Relaxed structures from a DFT study of Fe on Y's site in YOF (R-3m)

They can include metastable forms and reference structures, such as a clean host or a free molecule. Learned potentials proposed many of the starting structures, and made any amorphous part.

A periodic cell (F44FeO44Y43, charge +2, atomic moments summing to 2.9 μB), relaxed in r2SCAN:
132
Lattice="-1.8981 -1.0959 12.5995 -11.3886 2.1917 -6.2998 3.7962 -10.9587 -6.2998" pbc="T T T"
O -7.604 -8.712 -10.46
Fe -7.605 -8.691 -8.719
O -6.007 -8.01 -8.603
O -7.59 -4.352 -8.64
Y -3.747 -8.859 -8.003
Y -5.738 -5.409 -7.989
F -3.973 -6.685 -7.189
F -1.895 -9.893 -7.006
F -7.576 -6.403 -6.962
F -9.453 -3.289 -6.995
F -0.012 -8.774 -5.657
F -1.97 -5.526 -5.693
F -7.569 -8.768 -5.599
F -3.7 -8.696 -5.605
F -5.61 -5.457 -5.62
F -9.535 -5.446 -5.616
F -7.625 -2.152 -5.582
F -9.498 1.111 -5.609
Y 1.807 -9.803 -4.732
Y -1.912 -9.861 -4.554
Y -5.709 -9.835 -4.618
Y -7.565 -6.608 -4.628
Y -3.776 -6.571 -4.557
Y -0.009 -6.572 -4.572
Y -5.673 -3.298 -4.559
Y -7.562 -0.011 -4.578
Y -9.462 -3.297 -4.534
O -5.657 -7.661 -4.028
O -1.851 -7.667 -3.992
O 1.891 -7.721 -3.994
O -7.576 -4.397 -4.029
O -3.765 -4.376 -3.995
O -5.661 -1.105 -4.03
O -9.559 -1.063 -3.942
O -7.516 -0.038 -2.356
O 2.219 -10.088 -2.331
O -1.896 -9.884 -2.287
O -5.688 -9.845 -2.308
O -7.56 -6.583 -2.309
O -3.756 -6.576 -2.306
O 0.039 -6.57 -2.278
O -9.433 -3.283 -2.265
O -5.672 -3.296 -2.294
O -1.87 -3.273 -2.306
O -3.759 0.006 -2.316
O -11.288 0.561 -2.288
Y -5.657 -7.659 -1.775
Y -9.466 -7.649 -1.785
Y -0.001 -4.393 -1.762
Y -5.627 -1.117 -1.754
Y -1.867 -1.086 -1.801
Y -1.865 -7.678 -1.738
Y 1.949 -7.599 -1.7
Y -7.557 -4.412 -1.746
Y -3.764 -4.38 -1.737
Y -9.361 -1.091 -1.683
F 0.165 -8.855 -0.847
F -7.572 -8.767 -0.701
F -3.774 -8.754 -0.681
F -9.488 -5.495 -0.693
F -5.64 -5.467 -0.669
F -1.883 -5.473 -0.682
F -7.535 -2.172 -0.666
F -3.757 -2.187 -0.691
F 0.02 -2.179 -0.692
F -9.203 0.935 -0.582
F -0.029 -10.898 0.687
F -9.474 -7.687 0.666
F -5.688 -7.663 0.657
F -1.811 -7.688 0.65
F -7.59 -4.446 0.705
F 0.022 -4.369 0.661
F -3.725 -4.34 0.741
F -9.517 -1.209 0.683
F -5.624 -1.079 0.717
F -1.867 -1.077 0.674
Y -7.486 -8.732 1.576
Y 0.025 -2.265 1.592
Y -3.773 -8.771 1.726
Y 0.02 -8.757 1.73
Y -9.475 -5.475 1.718
Y -5.669 -5.473 1.741
Y -11.383 -2.192 1.743
Y -7.593 -2.188 1.728
Y -3.794 -2.18 1.723
Y -1.876 -5.478 1.753
O -5.723 -9.821 2.323
O -1.9 -9.85 2.277
O 1.912 -9.84 2.267
O -3.778 -6.587 2.267
O 0.01 -6.537 2.309
O -9.478 -3.301 2.293
O -5.698 -3.298 2.266
O -11.371 -0.008 2.271
O -7.597 0.007 2.261
O -3.734 0.054 2.328
O -7.573 -6.671 2.351
O -1.785 -3.237 2.373
O -3.786 -8.787 4.013
O 0.011 -8.746 3.981
O -5.709 -5.47 4.016
O -1.934 -5.482 4.021
O -11.401 -2.19 3.984
O -7.592 -2.176 4.003
O -3.847 -2.211 3.952
Y -1.886 -9.848 4.524
Y -3.809 -6.603 4.547
Y -9.495 -3.256 4.546
Y -11.373 0.014 4.51
Y -7.608 0.018 4.547
Y 0.013 -6.557 4.553
Y -5.726 -3.287 4.552
Y -2.004 -3.291 4.619
Y -3.821 -0.067 4.595
F 0.006 -4.139 5.351
F 0.012 -10.942 5.587
F -1.873 -7.669 5.617
F -7.643 -4.389 5.598
F -3.8 -4.362 5.597
F -9.51 -1.085 5.6
F -5.677 -1.097 5.607
F -2.088 -1.225 5.664
F 0.026 -6.505 6.944
F -1.852 -3.377 6.983
F -5.703 -3.308 6.955
F -7.62 0.006 6.989
Y -3.791 -4.38 8.019
Y -5.674 -1.095 8.012
Y -1.849 -1.065 7.968
O -3.768 -2.191 8.536
O -1.916 -5.518 8.572
O -1.876 -1.08 10.281

A periodic cell (F22FeO22Y21, charge +3, net moment 2 μB), relaxed in HSE06 with forces of up to 0.11 eV/Å left:
66
Lattice="7.5924 -6.5752 0 -7.5924 -2.1917 6.2998 -1.8981 -7.6711 -6.2998" pbc="T T T"
F -0.049 -8.786 -5.574
Y 3.672 -13.093 -4.776
Y 1.867 -9.846 -4.5
O -1.925 -7.609 -4.146
O 2.025 -14.161 -3.866
O 3.783 -11.125 -3.907
O 1.805 -7.619 -3.921
O -0.078 -10.896 -3.819
O 5.697 -9.791 -2.354
Fe -1.902 -7.649 -2.445
O 2.013 -9.874 -2.3
O -1.9 -9.243 -2.254
O 0.033 -13.195 -2.209
O -3.287 -6.857 -2.176
O -0.499 -6.884 -2.222
Y 5.709 -7.623 -1.8
Y -3.967 -11.034 -1.661
Y 3.909 -10.874 -1.671
Y -5.722 -7.796 -1.669
Y 2.011 -7.759 -1.665
Y -0.046 -4.281 -1.682
Y 0.21 -11.021 -1.62
F -1.916 -11.728 -0.962
F 1.671 -5.612 -1.001
F 2.154 -12.162 -0.898
F -5.747 -12.037 -0.655
F -7.565 -8.81 -0.68
F 3.83 -8.79 -0.671
F -0.041 -2.184 -0.695
F -4.043 -8.981 -0.571
F -1.854 -5.171 -0.565
F 0.287 -8.954 -0.547
F -1.891 -14.141 0.585
F 0.04 -11.29 0.663
F 5.707 -7.658 0.69
F -5.755 -7.589 0.682
F 2.058 -7.514 0.75
F 3.635 -4.403 0.671
F 0.181 -4.338 0.698
F -3.82 -11.124 0.818
F -1.918 -7.63 0.782
F -3.829 -4.346 0.789
Y -7.49 -8.72 1.566
Y 0 -2.298 1.595
Y -3.742 -8.764 1.715
Y -0.029 -8.689 1.706
Y -1.938 -5.516 1.743
Y -1.895 -12.076 1.757
Y 3.8 -8.764 1.758
Y -5.699 -5.471 1.802
Y 1.901 -5.465 1.874
O -1.851 -9.877 2.235
O 1.837 -9.834 2.257
O -3.845 -6.595 2.313
O 0.005 -6.508 2.309
O -7.607 -6.739 2.438
O -1.791 -3.249 2.397
O -3.771 -8.805 3.998
O -0.031 -8.697 4.011
O -1.984 -5.504 4.028
O -5.74 -5.432 4.013
O -3.87 -2.233 3.952
Y -3.876 -6.6 4.524
Y -0.048 -6.524 4.53
Y -5.758 -3.268 4.504
F -1.962 -7.639 5.611

A periodic cell (F22FeO22Y21, charge +2, net moment 3 μB), relaxed in HSE06 with forces of up to 0.18 eV/Å left:
66
Lattice="7.5924 -6.5752 0 -7.5924 -2.1917 6.2998 -1.8981 -7.6711 -6.2998" pbc="T T T"
F -0.046 -8.78 -5.568
Y 3.668 -13.104 -4.705
Y -1.892 -9.94 -4.654
Y 1.885 -9.85 -4.52
O -1.926 -7.57 -4.149
O 1.876 -7.63 -3.981
O 1.96 -14.181 -3.925
O 3.778 -11.086 -3.933
O -0.061 -10.919 -3.872
Fe -1.908 -7.584 -2.423
O 1.992 -9.868 -2.32
O 5.694 -9.816 -2.327
O -1.812 -9.263 -2.302
O -0.318 -6.958 -2.291
O -3.462 -6.843 -2.282
O 0.035 -13.177 -2.224
Y 5.694 -7.633 -1.772
Y -3.944 -10.994 -1.68
Y 0.155 -10.97 -1.655
Y 3.884 -10.925 -1.693
Y -5.681 -7.752 -1.699
Y 1.94 -7.746 -1.696
Y -0.045 -4.325 -1.676
F -1.918 -11.749 -0.975
F 1.715 -5.578 -0.902
F 2.089 -12.106 -0.845
F -5.737 -12.013 -0.666
F -7.555 -8.801 -0.669
F 3.805 -8.805 -0.678
F -0.038 -2.195 -0.677
F -4.032 -8.97 -0.565
F -1.867 -5.267 -0.606
F 0.308 -8.985 -0.501
F -1.876 -14.119 0.593
F 0.013 -11.283 0.672
F 5.696 -7.666 0.7
F -5.746 -7.579 0.683
F 2.015 -7.547 0.746
F 3.659 -4.381 0.67
F 0.106 -4.344 0.719
F -3.785 -11.124 0.785
F -1.905 -7.642 0.786
F -3.812 -4.356 0.784
Y -7.473 -8.732 1.609
Y -3.737 -8.76 1.722
Y 3.784 -8.762 1.75
Y -0.032 -8.697 1.727
Y -1.93 -5.513 1.748
Y -1.89 -12.08 1.774
Y -5.706 -5.478 1.802
Y 1.889 -5.469 1.846
O -1.859 -9.884 2.266
O 1.837 -9.845 2.271
O -3.838 -6.589 2.317
O 0.001 -6.521 2.321
O -7.594 -6.725 2.441
O -1.804 -3.251 2.389
O -3.784 -8.799 4.014
O -0.031 -8.708 4.031
O -1.973 -5.494 4.032
O -5.736 -5.442 4.027
O -3.867 -2.214 3.951
Y -3.859 -6.599 4.534
Y -0.032 -6.522 4.546
Y -5.752 -3.266 4.52
F -1.948 -7.642 5.644

A periodic cell (F22FeO22Y21, charge +1, net moment 4 μB), relaxed in HSE06 with forces of up to 0.29 eV/Å left:
66
Lattice="7.5924 -6.5752 0 -7.5924 -2.1917 6.2998 -1.8981 -7.6711 -6.2998" pbc="T T T"
F -0.025 -8.781 -5.583
Y 3.702 -13.126 -4.663
Y -1.897 -9.916 -4.595
Y 1.895 -9.849 -4.539
O -1.906 -7.567 -4.153
O 1.89 -7.629 -3.989
O 1.939 -14.186 -3.947
O 3.778 -11.075 -3.941
O -0.038 -10.93 -3.923
Fe -1.898 -7.612 -2.36
O 1.958 -9.863 -2.327
O 5.684 -9.826 -2.319
O -1.9 -9.497 -2.305
O -3.521 -6.862 -2.294
O -0.266 -6.913 -2.315
O 0.02 -13.152 -2.244
Y 5.697 -7.64 -1.761
Y -3.832 -10.915 -1.726
Y 0.045 -10.91 -1.697
Y 3.856 -10.945 -1.706
Y -5.67 -7.725 -1.708
Y 1.913 -7.732 -1.711
Y -0.047 -4.34 -1.68
F 1.736 -5.557 -0.863
F 2.053 -12.089 -0.832
F -1.921 -11.88 -0.847
F -5.691 -12 -0.682
F -7.551 -8.792 -0.671
F 3.791 -8.807 -0.691
F -0.033 -2.198 -0.678
F -1.88 -5.31 -0.635
F -4.053 -8.949 -0.532
F 0.271 -8.948 -0.515
F -1.864 -14.133 0.615
F 0.013 -11.208 0.689
F 5.685 -7.665 0.695
F -5.758 -7.566 0.697
F 1.999 -7.566 0.736
F 0.075 -4.353 0.722
F 3.686 -4.376 0.662
F -3.773 -11.094 0.8
F -1.905 -7.653 0.783
F -3.822 -4.368 0.757
Y -7.497 -8.735 1.645
Y -3.743 -8.757 1.734
Y 3.783 -8.763 1.743
Y -0.026 -8.712 1.733
Y -1.921 -5.508 1.739
Y -1.89 -12.077 1.765
Y -5.708 -5.474 1.792
Y 1.892 -5.467 1.822
O -1.862 -9.879 2.284
O 1.853 -9.845 2.281
O -3.831 -6.579 2.319
O 0.008 -6.536 2.314
O -1.846 -3.272 2.33
O -7.593 -6.686 2.427
O -3.836 -2.198 3.948
O -3.783 -8.782 4.026
O -0.017 -8.722 4.034
O -1.937 -5.475 4.013
O -5.724 -5.444 4.03
Y -3.827 -6.568 4.541
Y -5.719 -3.266 4.535
Y -0.018 -6.525 4.553
F -1.925 -7.637 5.65

A periodic cell (F22FeO22Y21, net moment 5 μB), relaxed in HSE06 with forces of up to 0.11 eV/Å left:
66
Lattice="7.5924 -6.5752 0 -7.5924 -2.1917 6.2998 -1.8981 -7.6711 -6.2998" pbc="T T T"
F 0.024 -8.81 -5.628
Y 3.774 -13.147 -4.623
Y -1.895 -9.89 -4.615
Y 1.901 -9.858 -4.543
O -1.901 -7.655 -4.199
O 1.948 -14.197 -3.954
O 3.781 -11.038 -3.974
O 1.869 -7.639 -3.986
O -0.026 -10.934 -3.945
O 0.026 -13.142 -2.257
O -5.719 -9.865 -2.337
O 1.933 -9.869 -2.324
O 5.684 -9.852 -2.325
O -1.892 -9.595 -2.304
Fe -1.894 -7.672 -2.261
O -3.567 -6.715 -2.281
O -0.215 -6.728 -2.29
Y 5.68 -7.668 -1.751
Y 3.848 -10.988 -1.723
Y -3.813 -10.915 -1.735
Y 0.027 -10.905 -1.712
Y -5.64 -7.697 -1.716
Y 1.874 -7.708 -1.724
Y -0.054 -4.421 -1.712
F 1.993 -12.068 -0.763
F -1.913 -11.922 -0.793
F 1.812 -5.529 -0.779
F -5.673 -12.028 -0.703
F -7.566 -8.784 -0.681
F 3.773 -8.809 -0.699
F -0.035 -2.203 -0.688
F -3.985 -8.9 -0.572
F 0.204 -8.888 -0.559
F -1.896 -5.27 -0.579
F -1.878 -14.151 0.628
F 0.002 -11.104 0.703
F 5.64 -7.694 0.668
F -5.738 -7.604 0.707
F 1.978 -7.597 0.741
F 0.078 -4.368 0.723
F 3.725 -4.377 0.674
F -3.788 -11.046 0.77
F -1.905 -7.656 0.79
F -3.839 -4.367 0.766
Y -7.564 -8.754 1.68
Y -3.769 -8.755 1.734
Y 3.784 -8.768 1.744
Y -0.027 -8.735 1.732
Y -1.908 -5.501 1.74
Y -1.899 -12.066 1.757
Y -5.712 -5.475 1.782
Y 1.904 -5.469 1.799
O -1.886 -9.874 2.292
O 1.857 -9.85 2.296
O -3.821 -6.574 2.32
O 0.018 -6.553 2.314
O -1.854 -3.273 2.323
O -7.598 -6.643 2.366
O -3.8 -8.778 4.018
O -0.022 -8.742 4.027
O -5.722 -5.472 4.026
O -1.909 -5.477 4.013
Y -5.716 -3.282 4.544
Y -3.814 -6.569 4.552
Y 0 -6.547 4.554
F -1.916 -7.654 5.638

A periodic cell (F22FeO22Y21, charge -1, net moment 4 μB), relaxed in HSE06 with forces of up to 0.13 eV/Å left:
66
Lattice="7.5924 -6.5752 0 -7.5924 -2.1917 6.2998 -1.8981 -7.6711 -6.2998" pbc="T T T"
F 0.053 -8.819 -5.642
Y 3.804 -13.165 -4.588
Y -1.894 -9.857 -4.575
Y 1.91 -9.863 -4.551
O -1.897 -7.665 -4.249
O 1.93 -14.216 -3.968
O 3.793 -11.016 -3.986
O 0.001 -10.945 -3.978
O 1.895 -7.66 -4.007
O 0.018 -13.14 -2.269
O -5.717 -9.867 -2.33
O 1.922 -9.87 -2.327
O 5.682 -9.854 -2.318
O -1.883 -9.739 -2.314
O -3.671 -6.651 -2.28
O -0.085 -6.655 -2.301
Fe -1.951 -7.661 -2.14
Y -3.778 -10.906 -1.751
Y 3.829 -10.997 -1.731
Y -0.005 -10.893 -1.734
Y -5.641 -7.682 -1.722
Y 1.85 -7.69 -1.741
Y 5.679 -7.675 -1.743
Y -0.047 -4.448 -1.721
F -1.908 -11.973 -0.755
F 1.952 -12.054 -0.725
F -5.662 -12.045 -0.713
F -7.576 -8.781 -0.686
F 3.765 -8.807 -0.701
F 1.862 -5.501 -0.728
F -0.029 -2.194 -0.688
F -3.973 -8.884 -0.584
F 0.184 -8.873 -0.57
F -1.903 -5.279 -0.583
F -1.88 -14.15 0.635
F -0.01 -11.06 0.71
F -3.778 -11.032 0.745
F 5.616 -7.701 0.658
F -5.736 -7.613 0.715
F 1.96 -7.612 0.735
F 0.064 -4.372 0.724
F 3.763 -4.381 0.676
F -1.907 -7.657 0.806
F -3.849 -4.37 0.756
Y -7.594 -8.771 1.738
Y -3.779 -8.754 1.731
Y 3.783 -8.769 1.743
Y -0.03 -8.741 1.727
Y -1.902 -5.495 1.733
Y -1.9 -12.066 1.756
Y -5.719 -5.477 1.774
Y 1.911 -5.465 1.783
O -1.895 -9.872 2.299
O 1.858 -9.853 2.3
O -7.605 -6.607 2.346
O -3.819 -6.567 2.319
O 0.023 -6.558 2.311
O -1.881 -3.279 2.303
O -3.8 -8.768 4.015
O -0.02 -8.75 4.019
O -5.715 -5.478 4.024
O -1.894 -5.479 4.004
Y -3.802 -6.566 4.555
Y 0.007 -6.555 4.559
Y -5.712 -3.285 4.554
F -1.904 -7.659 5.631

A periodic cell (F22FeO22Y21, charge -2, net moment 3 μB), relaxed in HSE06 with forces of up to 0.12 eV/Å left:
66
Lattice="7.5924 -6.5752 0 -7.5924 -2.1917 6.2998 -1.8981 -7.6711 -6.2998" pbc="T T T"
F 0.069 -8.818 -5.656
Y 3.817 -13.192 -4.567
Y 1.935 -9.871 -4.552
Y -1.91 -9.84 -4.581
O -1.834 -7.638 -4.234
O 3.825 -11.014 -3.98
O 0.01 -10.929 -3.989
O 1.952 -7.705 -4.031
O 0.021 -13.132 -2.28
O -1.884 -9.854 -2.312
O 1.943 -9.881 -2.322
O 5.688 -9.836 -2.313
Fe -2.563 -8.059 -2.262
O -3.784 -6.585 -2.269
O 0.212 -6.47 -2.347
Y -3.805 -10.906 -1.786
Y -5.655 -7.71 -1.756
Y 5.689 -7.669 -1.755
Y 3.844 -10.991 -1.727
Y 0.019 -10.9 -1.736
Y 1.877 -7.674 -1.74
Y -0.018 -4.429 -1.735
F -5.666 -12.062 -0.725
F -1.891 -12.003 -0.747
F 1.91 -12.043 -0.691
F -7.583 -8.77 -0.7
F 3.795 -8.796 -0.684
F -0.023 -2.159 -0.683
F 0.185 -8.85 -0.608
F 1.96 -5.434 -0.63
F -1.882 -5.277 -0.592
F -4.001 -8.906 -0.499
F -1.889 -14.164 0.631
F 5.639 -7.684 0.644
F -3.764 -11.071 0.706
F -0.023 -10.995 0.698
F -5.737 -7.609 0.725
F 1.943 -7.627 0.713
F -3.857 -4.379 0.729
F 3.828 -4.355 0.704
F 0.066 -4.348 0.709
F -1.908 -7.662 0.85
Y -1.903 -12.064 1.743
Y -0.025 -8.735 1.701
Y -1.9 -5.504 1.713
Y -7.552 -8.754 1.792
Y 3.803 -8.754 1.752
Y -3.777 -8.748 1.753
Y -5.725 -5.464 1.758
Y 1.913 -5.448 1.763
O -1.902 -9.87 2.296
O 1.86 -9.847 2.285
O -3.828 -6.556 2.322
O -7.619 -6.539 2.3
O 0.034 -6.547 2.296
O 3.776 -6.549 2.29
O -1.905 -3.323 2.256
O -3.784 -8.755 4.026
O -0.022 -8.742 3.998
O -5.71 -5.464 4.019
O -1.887 -5.485 3.994
O -3.862 -2.228 3.979
Y -3.798 -6.554 4.558
Y 0.015 -6.547 4.554
Y -5.728 -3.28 4.553
F -1.895 -7.658 5.625

A periodic cell (F22FeO22Y21, charge -3, net moment 2 μB), relaxed in HSE06:
66
Lattice="7.5924 -6.5752 0 -7.5924 -2.1917 6.2998 -1.8981 -7.6711 -6.2998" pbc="T T T"
F 0.089 -8.841 -5.675
Y 1.907 -9.855 -4.56
Y 3.883 -13.155 -4.512
Y -1.888 -9.942 -4.53
O -1.889 -7.811 -4.323
O 0.07 -10.984 -4.005
O 3.753 -10.94 -4.031
O 1.903 -7.673 -4.006
O -1.89 -10.103 -2.365
Fe -1.893 -6.838 -2.436
O 0.013 -13.163 -2.275
O -5.723 -9.894 -2.316
O 1.914 -9.872 -2.324
O 5.677 -9.775 -2.288
O 0.069 -6.581 -2.259
O -3.853 -6.581 -2.25
Y 3.853 -11.002 -1.766
Y -0.091 -4.434 -1.753
Y -3.762 -10.942 -1.74
Y -0.003 -10.933 -1.731
Y -5.648 -7.695 -1.714
Y 1.869 -7.703 -1.742
Y 5.677 -7.651 -1.728
F -5.654 -12.087 -0.715
F -1.9 -12.088 -0.65
F 1.89 -12.051 -0.678
F -7.59 -8.789 -0.684
F 3.743 -8.794 -0.698
F 1.917 -5.485 -0.688
F -0.019 -2.198 -0.686
F -3.967 -8.893 -0.601
F 0.175 -8.877 -0.587
F -1.911 -5.176 -0.457
F -1.879 -14.214 0.619
F 5.585 -7.731 0.641
F -3.777 -11.005 0.715
F -0.028 -11.007 0.72
F -5.72 -7.628 0.722
F 1.936 -7.629 0.731
F -3.904 -4.365 0.743
F 0.097 -4.399 0.74
F 3.8 -4.409 0.672
F -1.913 -7.654 0.855
Y -3.793 -8.767 1.718
Y -0.049 -8.761 1.711
Y 3.777 -8.776 1.744
Y -1.904 -12.122 1.784
Y -7.666 -8.755 1.787
Y -5.71 -5.465 1.761
Y -1.904 -5.516 1.765
Y 1.947 -5.485 1.772
O -1.91 -9.872 2.298
O 1.844 -9.847 2.309
O -3.822 -6.567 2.328
O 0.03 -6.572 2.314
O 3.82 -6.592 2.33
O -7.554 -6.53 2.304
O -1.95 -3.321 2.277
O -3.797 -8.763 4.01
O -0.018 -8.76 4.015
O -5.7 -5.47 4.026
O -1.886 -5.508 4.02
Y -3.816 -6.58 4.574
Y 0.016 -6.569 4.56
Y -5.715 -3.295 4.567
F -1.891 -7.672 5.623

A periodic cell (F22FeO22Y21, charge +3, net moment 2 μB), relaxed in DD-RSH-CAM with forces of up to 0.11 eV/Å left:
66
Lattice="7.5924 -6.5752 0 -7.5924 -2.1917 6.2998 -1.8981 -7.6711 -6.2998" pbc="T T T"
F -0.113 -8.75 -5.562
Y 3.764 -13.137 -4.748
Y -1.891 -9.902 -4.663
Y 1.88 -9.876 -4.522
O 2.034 -14.176 -3.916
O 3.813 -11.126 -3.923
O -0.04 -10.913 -3.882
O 1.788 -7.627 -3.949
O -1.906 -7.622 -3.691
O 5.702 -9.756 -2.376
O -0.006 -13.204 -2.291
O 2.009 -9.856 -2.311
O -1.891 -9.561 -2.117
O -0.219 -6.735 -1.988
O -3.565 -6.712 -1.942
Y -3.957 -11.017 -1.697
Y 0.171 -11.018 -1.674
Y 3.887 -10.854 -1.699
Y -5.767 -7.777 -1.707
Fe -1.891 -7.671 -1.712
Y 2.004 -7.734 -1.694
Y -0.021 -4.271 -1.711
F -1.93 -11.836 -0.9
F 1.775 -5.539 -0.874
F 2.038 -12.107 -0.837
F -5.76 -12.011 -0.666
F -7.585 -8.815 -0.69
F 3.856 -8.75 -0.675
F -0.011 -2.18 -0.72
F -4.027 -8.963 -0.604
F 0.239 -8.951 -0.585
F -1.851 -5.178 -0.613
F -1.904 -7.647 0.255
F -1.895 -14.231 0.602
F 0.023 -11.242 0.667
F -5.785 -7.629 0.668
F 2.02 -7.56 0.735
F 5.806 -7.626 0.698
F 3.709 -4.395 0.662
F -3.821 -4.345 0.744
F 0.133 -4.299 0.705
F -3.83 -11.106 0.808
Y -7.581 -8.761 1.579
Y -1.893 -12.07 1.735
Y -3.826 -8.797 1.703
Y 3.8 -8.754 1.74
Y 0.021 -8.736 1.687
Y -5.692 -5.504 1.736
Y -1.926 -5.444 1.713
Y 1.903 -5.461 1.778
O 1.855 -9.858 2.239
O -1.873 -9.806 2.183
O -3.776 -6.627 2.23
O -0.05 -6.546 2.231
O -7.625 -6.735 2.405
O -1.826 -3.245 2.356
O -3.875 -2.226 3.939
O -3.789 -8.801 3.971
O -0.008 -8.711 3.972
O -5.704 -5.46 3.954
O -1.982 -5.482 3.994
Y -1.876 -9.793 4.465
Y -3.848 -6.606 4.499
Y -0.06 -6.538 4.482
Y -5.743 -3.287 4.484
F -1.94 -7.65 5.6

A periodic cell (F22FeO22Y21, charge +1, net moment 4 μB), relaxed in DD-RSH-CAM with forces of up to 0.12 eV/Å left:
66
Lattice="7.5924 -6.5752 0 -7.5924 -2.1917 6.2998 -1.8981 -7.6711 -6.2998" pbc="T T T"
F -0.021 -8.786 -5.587
Y 3.696 -13.109 -4.602
Y -1.89 -9.946 -4.58
Y 1.882 -9.855 -4.541
O -1.916 -7.646 -4.315
O 3.76 -11.022 -3.975
O 1.87 -7.629 -3.969
O 1.924 -14.192 -3.932
O -0.03 -10.956 -3.93
O 5.682 -9.813 -2.367
O -0.019 -13.167 -2.269
O 1.926 -9.864 -2.321
O -1.891 -9.525 -2.291
O -3.466 -6.761 -2.307
O -0.3 -6.762 -2.295
Y 5.686 -7.651 -1.759
Y 3.851 -10.966 -1.739
Y -3.823 -10.917 -1.717
Y 0.031 -10.919 -1.711
Y -5.663 -7.708 -1.716
Fe -1.891 -7.677 -1.709
Y 1.878 -7.712 -1.713
Y -0.05 -4.392 -1.723
F 2.028 -12.107 -0.825
F -1.915 -11.89 -0.776
F 1.768 -5.547 -0.808
F -5.689 -12.022 -0.678
F -7.539 -8.778 -0.661
F 3.785 -8.815 -0.705
F -0.022 -2.239 -0.681
F -4.018 -8.901 -0.576
F 0.223 -8.897 -0.558
F -1.894 -5.192 -0.59
F -1.907 -7.641 0.264
F -1.878 -14.153 0.637
F 0.044 -11.114 0.696
F 5.66 -7.683 0.681
F -5.732 -7.598 0.734
F 3.703 -4.399 0.674
F -3.801 -11.033 0.789
F 1.986 -7.607 0.751
F -3.847 -4.363 0.772
F 0.075 -4.376 0.754
Y -1.895 -12.049 1.731
Y -3.804 -8.784 1.741
Y 0.034 -8.772 1.741
Y 3.794 -8.765 1.744
Y -7.521 -8.714 1.711
Y -1.904 -5.458 1.74
Y -5.683 -5.479 1.777
Y 1.878 -5.488 1.799
O -1.873 -9.803 2.238
O 1.873 -9.856 2.31
O -3.747 -6.612 2.28
O -0.047 -6.602 2.278
O -1.854 -3.283 2.339
O -7.583 -6.624 2.375
O -3.801 -8.788 4.018
O -0.002 -8.758 4.042
O -5.682 -5.483 4.002
O -1.913 -5.464 4.02
O -3.82 -2.204 3.959
Y -3.797 -6.584 4.543
Y -0.023 -6.566 4.556
Y -5.702 -3.294 4.564
F -1.919 -7.652 5.647

A periodic cell (F22FeO22Y21, net moment 5 μB), relaxed in DD-RSH-CAM with forces of up to 0.15 eV/Å left:
66
Lattice="7.5924 -6.5752 0 -7.5924 -2.1917 6.2998 -1.8981 -7.6711 -6.2998" pbc="T T T"
F 0.027 -8.811 -5.628
Y 3.776 -13.149 -4.628
Y -1.893 -9.887 -4.621
Y 1.901 -9.858 -4.542
O -1.901 -7.655 -4.192
O 1.948 -14.195 -3.955
O 3.781 -11.041 -3.974
O 1.865 -7.639 -3.985
O -0.027 -10.935 -3.946
O 0.023 -13.143 -2.262
O -5.717 -9.865 -2.338
O 1.929 -9.868 -2.325
O 5.683 -9.854 -2.326
O -1.892 -9.592 -2.309
Fe -1.894 -7.671 -2.261
O -3.566 -6.715 -2.285
O -0.217 -6.728 -2.294
Y 5.681 -7.669 -1.75
Y 3.845 -10.985 -1.724
Y -3.813 -10.917 -1.735
Y 0.026 -10.907 -1.713
Y -5.642 -7.697 -1.717
Y 1.875 -7.708 -1.723
Y -0.052 -4.418 -1.714
F 1.995 -12.068 -0.768
F -1.914 -11.921 -0.797
F 1.811 -5.53 -0.785
F -5.672 -12.029 -0.704
F -7.566 -8.784 -0.682
F 3.773 -8.809 -0.699
F -0.034 -2.203 -0.689
F -3.992 -8.904 -0.569
F 0.21 -8.893 -0.555
F -1.896 -5.261 -0.577
F -1.879 -14.147 0.626
F 0.002 -11.107 0.704
F 5.639 -7.695 0.668
F -5.74 -7.605 0.707
F 1.979 -7.597 0.744
F 0.078 -4.366 0.722
F 3.725 -4.378 0.674
F -3.789 -11.048 0.773
F -1.905 -7.656 0.811
F -3.839 -4.365 0.768
Y -7.567 -8.754 1.674
Y -3.774 -8.757 1.738
Y 3.785 -8.767 1.744
Y -0.023 -8.737 1.737
Y -1.908 -5.495 1.743
Y -1.899 -12.065 1.758
Y -5.712 -5.477 1.781
Y 1.903 -5.469 1.798
O -1.886 -9.873 2.294
O 1.859 -9.852 2.298
O -3.821 -6.575 2.321
O 0.017 -6.553 2.316
O -1.852 -3.27 2.324
O -7.598 -6.644 2.365
O -3.798 -8.778 4.018
O -0.021 -8.743 4.026
O -5.719 -5.471 4.022
O -1.908 -5.478 4.012
Y -5.714 -3.282 4.545
Y -3.813 -6.569 4.551
Y 0 -6.549 4.554
F -1.917 -7.655 5.638
